Computed values

We ran GFN1-xTB (tight binding) on CuAu-I Al0.5Ga0.5As and found that its highest Gamma-point phonon wavenumber of the calculated cell is 329.2 cm^-1 and its ΔE_mix vs. F-43m GaAs and F-43m AlAs is -30.03 meV atom⁻¹.
When a sheet of Cu2Bi2Al2S3Cl8 in P63/m (1 layer) is calculated with PBE+D3(BJ), the electron affinity (EA) is 4.8 eV.
We ran PBE+D3(BJ) on monoclinic Cu2Al3 in C2/m, No. 12 and found that its DOS near EF (about ±0.2 eV) is 0.308 states/eV per atom.
We ran PBE+D3(BJ) on Pb substituting for In in InGa3Se4 in P3m1 (1 in 4) (remark: doubtful: the moment doesn't fit the electron count, so bands are partly filled on this k-mesh) and found that its net magnetic moment of the simulation cell (spin only) is 0.667 μ_B and its largest local spin magnetic moment μ_spin is 0.104 μ_B.
We ran DFT-PBE on an orthorhombic ScNb2VB4(010) slab in Amm2, No. 38 (6.6 Å slab) and found that its DOS near EF (about ±0.2 eV) is 0.725 states/eV per atom.
We ran DFT (LDA) on a 2D sheet of rhombohedral Sb2Te3 in R-3m, No. 166 (3-layer-thick film) and found that its calculated bandgap is 0.2 eV. Experimentally, bulk Sb2Te3 (R-3m) has a band gap of 0.3 eV (300 K).
When monoclinic Sb2AsNF in C2/m, No. 12 is calculated with PET-MAD-S 1.6 (machine-learned potential), the shear modulus (VRH average) is 13.42 GPa, the modulus of elasticity (Hill average) is 33.63 GPa and the highest Gamma-point phonon wavenumber of the calculated cell is 578.5 cm^-1.
When tetragonal HfGeO4 in I4_1/a, No. 88 is calculated with HSE06@PBE, the calculated bandgap is 6.0 eV.
When a 2D sheet of monoclinic SnPtS4 in C2/m, No. 12 (1L nanosheet) is calculated with DFT-r2SCAN, the harmonic average of the effective mass of holes over crystal directions is 0.471 m₀.
When Zr3Ta3Al2C4 in P-3m1 is calculated with DFT-PBE, the DOS near EF (about ±0.4 eV) is 0.313 states/eV per atom.
When spinel CdIn2O4 is calculated with DFT-PBE, the longitudinal acoustic velocity (polycrystalline average) is 5.287 km s⁻¹, the polycrystalline transverse sound velocity is 2.584 km s⁻¹ and the ΘD (elastic) is 354.3 K.
When monoclinic Mg5ZnO6 in C2/m, No. 12 is calculated with PBE0, the calculated largest Eg near the Fermi energy is 6.346 eV and the calculated ε(lowest unoccupied) − ε(highest occupied) is 6.346 eV.
When a neutral missing Zr atom (Va_Zr) in tetragonal ZrVAl6 in P4/mmm, No. 123 (cell size N_atoms = 32) is calculated with DFT-PBEsol, the DOS near EF (about ±0.4 eV) is 0.564 states/eV per atom, the DOS spin polarization near EF is 28.09 %, the net magnetic moment of the simulation cell (spin only) is 5.282 μ_B and the largest local spin magnetic moment μ_spin is 1.270 μ_B.
We ran r2SCAN+SOC on cubic Sr2OsH6 in Fm-3m, No. 225 and found that its electron effective mass m* is 0.77 m₀.
When a tetragonal FeCoPd(100) slab in I4mm, No. 107 (7.2 Å slab) is calculated with DFT-PBEsol (remark: doubtful: it includes the strain energy of another functional's geometry), the γ_surf is 2.2 J/m2.
When a tetragonal ordered Ta0.5Nb0.5Ru(110) slab in P4/mmm, No. 123 (8.7 Å slab) is calculated with DFT-r2SCAN, the γ_surf is 2.6 J/m2.
When rhombohedral Ti2CO in R-3m, No. 166 is calculated with DFT (LDA), the DOS near EF (about ±0.2 eV) is 0.397 states/eV per atom, the shear modulus (VRH average) is 161.8 GPa, the modulus of elasticity (Hill average) is 403.5 GPa, the elastic stiffness constant C11 is 485.5 GPa, the elastic stiffness constant C12 is 159.5 GPa and the elastic stiffness constant C13 is 164.4 GPa.
When an orthorhombic Fe2CoNi(001) slab in Cmcm, No. 63 (4.1 Å slab) is calculated with DFT-PBE, the net magnetic moment μ is 2.1 μB per atom.
We ran MACE-MPA-0 (machine-learned potential) on a Ca-on-Mg substitution (CaMg) in tetragonal MgMnTe2 in P-4m2, No. 115 (site fraction 1/8) and found that its energy of substitution is -0.8 eV.
We ran DFT-PBEsol on monoclinic Pt3Au in C2/c, No. 15 and found that its lattice parameter along the a axis is 9.689 angstrom, its lattice parameter b is 5.584 angstrom, its c-axis lattice parameter is 4.833 angstrom, its density is 21.05 g cm⁻³, its average nearest-neighbor distance ⟨dNN⟩ is 2.764 angstrom and its β angle of the conventional unit cell is 109.3 deg.
We ran DFT-PBE on monoclinic HfW2NbO8 in P2/m, No. 10 and found that its DOS near EF (about ±0.4 eV) is 0.445 states/eV per atom.
When Sn substituting for Sc in TlScS2 in P63/mmc (under +1% of biaxial strain in the (0001) plane, 1 in 8) is calculated with MACE-MPA-0 (machine-learned potential), the energy of substitution is 4.0 eV.
We ran DFT-r2SCAN on neutral interstitial N (N_i) in monoclinic ordered Sc0.4In0.4Ga0.2N in Cm, No. 8 (cell size N_atoms = 30) and found that its largest displacement of a host atom is 0.570 angstrom.
When a rhombohedral ordered CdSe0.2Te0.8(010) slab in R3m, No. 160 (4.5 Å slab) is calculated with DFT-PBEsol, the calculated bandgap is 1.9 eV. Experimentally, bulk CdSe0.2Te0.8 (alloy, F-43m) has a band gap of 1.43 eV (photoluminescence).